Calculated properties

At the PET-MAD-S 1.6+D3(BJ) (machine-learned potential) level, WSeTe [P-6m2] shows an arithmetic mean of the Voigt and Reuss shear moduli of 25.16 GPa, a Hill-averaged Young's modulus of 62.01 GPa, an elastic tensor component C11 of 143.0 GPa, an elastic tensor component C12 of 30.61 GPa, an elastic tensor component C13 of 10.12 GPa and an elastic tensor component C33 of 37.04 GPa.
According to MACE-MPA-0 (machine-learned potential), Ge2SSe [Pmmn] has a softest optical mode frequency at q = 0 (negative if unstable) of -101.6 cm-1.
At the GLLB-SC level, monoclinic ordered Sn0.1Ge0.1Si0.8C [Pm, no. 6] shows an electron band mass of 0.34 mₑ.
According to rev-vdW-DF2, Pd2Se3S [P21] (+1% biaxial strain in the (001) plane) has a cell length a of 5.836 angstrom, a b-axis lattice constant of 5.933 angstrom, a length of lattice vector c of 7.195 angstrom, a density ρ of 6.422 g/cc, a mean nearest-neighbour distance of 2.365 angstrom and a minimum distance from Pd to its nearest neighbors of 2.393 angstrom.
According to HSE06@PBE, orthorhombic sodium stannate [Cmcm, no. 63] has a theoretical Eg^dir of 3.708 eV. In the lab, Na2SnO3 (C2/c) shows a band gap of 4.2 eV (powder, diffuse reflectance at room temperature).
At the PBEsol level, wurtzite CdTe [P63mc] (-2% biaxial strain in the (11-20) plane) shows a cell length a of 4.543 angstrom, a length of lattice vector c of 7.369 angstrom, a density ρ of 5.929 g/cc, a mean nearest-neighbour distance of 2.788 angstrom, a minimum distance from Te to its nearest neighbors of 2.788 angstrom and a distance from tellurium to the furthest atom in its first coordination sphere of 2.803 angstrom. As measured, unstrained CdTe (P63mc) has a = 4.57, c = 7.47 Å. As measured, unstrained CdTe (wurtzite, P63mc) has a density of 5.9 g/cm³ (300 K).
According to PBE, rhombohedral ordered MgS0.25Se0.25Te0.5 [R3m, no. 160] has a density ρ of 3.268 g/cc, a mean nearest-neighbour distance of 2.618 angstrom, a cell length a of 4.356 angstrom, a length of lattice vector c of 42.99 angstrom and a mean Mg-site bond distance (CN = 4) of 2.679 angstrom.
At the PET-OMAD-S (machine-learned potential) level, gallium-II [I-43d, no. 220] ((111)-plane biaxial strain: +1%, cell clamped out of plane) shows a strain energy per atom of -0.349 meV atom⁻¹ and an average in-plane stress (tensile positive) of 0.995 GPa.
According to LDA, antiperovskite Ca3OPb [Pm-3m, no. 221] has a V/N of 21 Å³ per atom. Experimentally, it has a volume of 22.77 Å³/atom (diffraction).
According to LDA, orthorhombic ordered ZnS0.2Se0.6Te0.2 [Imm2, no. 44] ((001)-plane biaxial strain: +1.6%, cell clamped out of plane) has a theoretical Eg^dir of 0.671 eV.
According to PBE, GeCSi6 [Pm] has a density of states within about 0.2 eV of the Fermi energy of 0.082 states/eV per atom.
At the r²SCAN+rVV10 level, monoclinic ordered W0.5Mo0.5O2 [Cm, no. 8] (at 3 GPa) shows a hole effective mass (harmonic mean over directions) of 0.444 mₑ.
At the rVV10 level, Cu2Mg Laves phase shows a heat of formation of -0.1 eV atom⁻¹. In the lab, Cu2Mg (Fd-3m) shows a formation enthalpy of -34.79 kJ/mol (powder, solution calorimetry in liquid aluminium).
According to PBEsol, monoclinic Co3FeMnPd3 [P2/m, no. 10] (under biaxial strain of +3% in the (010) plane) has a V/N of 13 Å³ per atom.
At the r²SCAN+rVV10 level, rhombohedral CPtSiSn [R3m, no. 160] (at 4 GPa) (remark: without LO-TO splitting) shows an ω_max(Γ) of 791 cm-1.
At the rigid-ion Morse (force field) level, orthorhombic ordered Sn0.5Si0.5O2 [Pmn21, no. 31] shows a V/N of 10 Å³ per atom.